crystal  symmetry  system  theory  result  experiment
monoclinic ThOsIrBeSi  P21/m, monoclinic  non-spin-polarized  DFT-r2SCAN  volume 16 Å³/atom  -
orthorhombic Cr2MnSi6  Fmmm, orthorhombic  -  DFT-r2SCAN  shear modulus 129.8 GPa; Young's modulus 322 GPa  -
MnP-type rhodium monoarsenide  -  -  DFT-PBE  bulk modulus 158 GPa  -
alpha-quartz germanium dioxide  P3121, trigonal  compare: structure  LDA against the same structure  energy in LDA above the lower structure in its try's report 143 meV per atom  -
KCrSnS4  P21/m  -  r2SCAN+rVV10  calculated band gap 1.4 eV  -
orthorhombic BaSrSbO3N  Imm2, orthorhombic  -  DFT-r2SCAN  volume 15 Å³/atom  -
hexagonal LiScSi  P-62m, hexagonal  -  DFT-PBE  net magnetic moment 0.0 μB/atom  -
tetragonal NaFeAs (sodium iron arsenide)  P4/nmm, tetragonal  -  r2SCAN linear response, Monte Carlo  Néel temperature by linear response 169 K  Néel temperature 41 K
Zr3PdPt2Sn3  P3m1  -  DFT-r2SCAN  density 9.64 g/cm³; energy above competing phases 0 meV/atom; cohesive energy 5.76 eV/atom  -
orthorhombic PbO (lead(II) oxide)  Cmcm, orthorhombic  -  DFT-r2SCAN  volume 25 Å³/atom  PbO (P4/nmm): volume 19.83 Å³/atom (295 K, diffraction)
Cs3Si3P5  Pmm2  -  HSEsol  volume 26 Å³/atom  -
MgTi3N  Pm-3m  -  DFT-PBE  formation energy -0.7 eV/atom  -
hexagonal ordered Mg0.5Hg0.5  P63/mmc, hexagonal  -  DFT-r2SCAN  formation energy -0.2 eV/atom  MgHg (Pm-3m): formation enthalpy -56.3 kJ/mol (298 K, Knudsen effusion mass spectrometry)
orthorhombic CuHgPS4  Pna21, orthorhombic  -  DD-r2SCANH with spin-orbit coupling  excess of the least direct gap over the band gap by DD-r2SCANH 0.04 eV  -
triclinic SbAsTe3  P1, triclinic  -  HSE06+D3  net magnetic moment 0.0 μB/atom  -
orthorhombic CsFeO2  Pca21, orthorhombic  -  DFT-HSE06  formation energy -1.7 eV/atom  -